DFT results

DFT-LDA gives tetragonal AgI (space group P4/nmm, #129) (+3% biaxial strain parallel to (001), zero out-of-plane strain) a calculated energy gap of 1.1 eV. Measurements on unstrained AgI (phase not stated) find a band gap of 2.8 eV (298 K).
DFT (PBE) predicts that Sn3Si4C5Ge2 (space group Cm) (at 3 GPa) has a calculated energy gap of 0.0 eV.
PBE0 predicts that BaTiO3 (space group P4mm) (on the lattice of PbTiO3) has a calculated energy gap of 4.2 eV. Experimentally, unstrained BaTiO3 (perovskite, P4mm) has a band gap of 3.3 eV (approximate).
DFT (PBE) gives ScIn2GaN4 (space group P3m1, #156) (under 7.5 GPa pressure) a calculated energy gap of 1.0 eV.
optB88-vdW predicts that Si2CSn (space group Pmm2) has a calculated energy gap of 0.0 eV.
HSE06@PBE gives SiSe2 (space group Ibam) a calculated energy gap of 2.4 eV. Experimentally, SiSe2 (phase not stated) has a band gap of 2.4 eV.
LAK gives SnPbSTe (space group R3m) a calculated energy gap of 0.5 eV.
GW (G0W0@PBE) predicts that CuAu-ordered GaP0.5As0.5 (space group P-4m2, #115) has a calculated energy gap of 1.7 eV. When GaP0.5As0.5 (alloy, F-43m) is measured, the band gap is 2.05 eV.
rev-vdW-DF2 predicts that SnHfO4 (space group P-42_1m, #113) (+3% strain along the [110] axis, no transverse cell relaxation) has a calculated energy gap of 2.3 eV.
WC gives CaTa2O6 (space group P4_2/mnm, #136) a calculated energy gap of 2.6 eV. When CaTa2O6 (phase not stated) is measured, the band gap is 4.0 eV.
LAK predicts that AgCuPdBi (space group F-43m, #216) has a calculated energy gap of 0.0 eV.
PBE0@PBE gives cubic HfO2 a calculated energy gap of 6.2 eV. In the lab, HfO2 (phase not stated) shows a band gap of 5.8 eV (approximate).
HSE06@PBE predicts that ordered Sn0.2Si0.8 (space group Cm, #8) has a calculated energy gap of 0.8 eV.
DFT (PBEsol) predicts that MoCr2Si6 (space group C222, #21) (+1% biaxial strain parallel to (010), zero out-of-plane strain) has a calculated energy gap of 0.2 eV.
GW (G0W0@PBE) predicts that LaYO3 (space group P-3m1, #164) has a calculated energy gap of 5.8 eV.
GW (G0W0@PBE) gives YTaO4 (space group P-4m2, #115) a calculated energy gap of 3.8 eV. Measurements on YTaO4 (P2/c) find an optical gap of 5.1 eV (at an unstated temperature, from absorption and luminescence, on a powder).
PBE0 gives InGaAs2 (space group Cm) (+1.6% uniaxial strain along [010]) a calculated energy gap of 1.3 eV. In experiments on Ga0.5In0.5As (alloy, F-43m), the band gap is 0.72 eV (polycrystal, 300 K, direct, n = 5e16 to 2.5e18 cm-3, photoconductivity).
HSEsol gives InGa2ScN4 (space group P3m1, #156) (uniaxially strained by +0.5% along [0001]) a calculated energy gap of 2.2 eV.
DFT (PBEsol) gives PdRhCo4Pt2 (space group P2/m, #10) a calculated energy gap of 0.0 eV.
RPBE gives a free-standing 2D crystal of AuBr a calculated energy gap of 2.4 eV.
HSE06@PBE predicts that ordered Cd0.625Zn0.375Se (space group Cm, #8) has a calculated energy gap of 1.4 eV.
DFT (r2SCAN) predicts that In4GaAlP6 (space group Cm, #8) has a calculated energy gap of 1.5 eV.
DFT-LDA gives Ba3Sn2 (space group P4_32_12, #96) (remark: doubtful: the k-points may have missed a band edge, or a crossing of bands) a calculated energy gap of 0.4 eV.
hybrid DFT (HSE06) predicts that wurtzite CuCl (space group P63mc) (-1% uniaxial strain along [1-100]) has a calculated energy gap of 2.4 eV. As measured, unstrained CuCl (F-43m) has a band gap of 3.4 eV (4 K).
HSE06@PBE predicts that AsGaAl2N4 (space group Pm, #6) has a calculated energy gap of 1.0 eV.
hybrid DFT (HSE06) predicts that ZrSiC2 (space group P3m1) (-1% biaxial strain in the (0001) plane) has a calculated energy gap of 1.2 eV.
DFT (PBEsol) gives NbMoIr6 (space group P-6m2) (at 2.5 GPa) a calculated energy gap of 0.0 eV.
DFT (PBEsol) gives α-Sn (space group Fd-3m, #227) (under biaxial strain of +0.75% in the (001) plane) a calculated energy gap of 0.0 eV. In experiments on unstrained Sn (α, Fd-3m), the band gap is 0.0 eV (300 K).
DFT-LDA predicts that Hg6SeTe5 (space group Cm, #8) has a calculated energy gap of 0.0 eV.
hybrid DFT (HSE06) predicts that GeTiO3 (space group P4mm, #99) has a calculated energy gap of 3.0 eV.
DFT (PBEsol) gives β-NaFeO2-type ZnGeN2 a calculated energy gap of 1.8 eV. As measured, it has a band gap of 3.3 eV (approximate value).
DFT-LDA gives Ag2PtGa (space group F-43m, #216) a calculated energy gap of 0.0 eV.